DFT results

ordered Y2Al0.5Ga0.5Si2 in C2/m, #12; r2SCAN-L; ΔEf -0.71 eV/atom
fluorite-type CoSi2, +6.75% shear strain between [110] and [001]; HSE06 (remark: without LO-TO splitting); highest Γ-point phonon frequency 366 1/cm
VNbWC3 (vanadium niobium tungsten carbide) in I4mm, #107; PBEsol; N(E) within ~0.2 eV of EF 0.480 states/eV per atom; modulus of rigidity (Hill average) 206.3 GPa; E_Hill 512.2 GPa; elastic stiffness coefficient c11 622.0 GPa; elastic stiffness coefficient c12 266.5 GPa; elastic stiffness coefficient c13 127.3 GPa
Cs3F2Br in P-3m1; PET-OMat-S (machine-learned potential); cell volume per atom 34.6 Å³/atom
ordered In0.75Al0.25P0.5As0.5 in Amm2, #38, +1.5% uniaxial strain along [001]; LDA; theoretical min. direct gap 0.262 eV
RhPtZnCd in Pmmm; r2SCAN; cell volume per atom 15.3 Å³/atom
intermetallic HfZr2Ru3 in P4/mmm, #123; r2SCAN; N(E) within ~0.2 eV of EF 0.238 states/eV per atom; directionally averaged bare plasma frequency 4.468 eV; Drude plasma frequency for light polarized in the basal plane 4.564 eV; ħω_p,c 4.269 eV; ρ0λ averaged over transport directions 19.66 10⁻¹⁶ Ω m²; ρλ figure of merit for basal-plane transport 19.00 10⁻¹⁶ Ω m²
BeZn3S3Se in R3m, #160; r2SCAN; lowest optical-branch frequency at the BZ center (negative for an imaginary mode) 51.36 1/cm; direction-averaged optical dielectric constant 5.525; mean long-wavelength refractive index 2.350; optical anisotropy Δn (ne − no) 0.021
AgAlSe2 (silver aluminum selenide) in Pmn21, #31; HSE06 (remark: doubtful: it includes the strain energy of another functional's geometry); ΔEf -0.66 eV/atom
Mg2LaCdP3 (magnesium lanthanum cadmium phosphide) in P63/mmc, #194; optB86b-vdW; CBM effective mass 0.53 mₑ
TiPtSi (titanium platinum silicide) in Pnma, #62; LDA; ΔEf -1.06 eV/atom
SrMgS2O8 in R-3, +1.5% biaxial strain in the (0001) plane; PBEsol (remark: without LO-TO splitting); highest Γ-point phonon frequency 1149 1/cm
L21 MnPd2Ge; r2SCAN+rVV10; ΔEf -0.46 eV/atom
ordered Cd0.5Hg0.5S in P3m1, #156; rev-vdW-DF2; ΔEf -0.48 eV/atom
MgCu2SiS4 in I-42m, #121, +1.5% biaxial strain in the (001) plane; HSE06; theoretical min. direct gap 2.901 eV; vs measured: unstrained MgCu2SiS4 (Pmn21): band gap = 3.2 eV (powder, UV/Vis/NIR diffuse reflectance)
ZnLa2SiO6 in R-3, #148; PBEsol; static dielectric constant 28.3
ordered CaSe0.5Te0.5 in R-3m, #166; Hartree-Fock; theoretical min. direct gap 9.111 eV
intermetallic TiNb2Ga in P4/mmm, #123; vdW-DF-cx; theoretical band-gap energy 0.00 eV
CsRbAuAs (cesium rubidium gold arsenide) in Ama2, #40; r2SCAN (remark: doubtful); CBM effective mass 0.52 mₑ
wurtzite InP in P63mc, +1.5% uniaxial strain along [1-100]; GFN1-xTB (tight binding); ΔE vs. the undeformed cell 1.358 meV/atom; tension-positive uniaxial stress 1.100 GPa
NiZrO3 in R-3, +1% biaxial strain in the (10-10) plane; MACE-MPA-0 (machine-learned potential); lowest optical-branch frequency at the BZ center (negative for an imaginary mode) 148.6 1/cm
HfSn3S3Se5 in P3m1, #156, +1.5% uniaxial strain along [11-20], other dimensions held; rVV10; ΔE vs. the undeformed cell 1.828 meV/atom; tension-positive uniaxial stress 1.500 GPa
TiMo2TaSi4 in Pmm2; PET-OMat-S (machine-learned potential); cell volume per atom 15.2 Å³/atom
Ba3SSe2 in Immm, #71; PBEsol (remark: doubtful); CBM effective mass 0.41 mₑ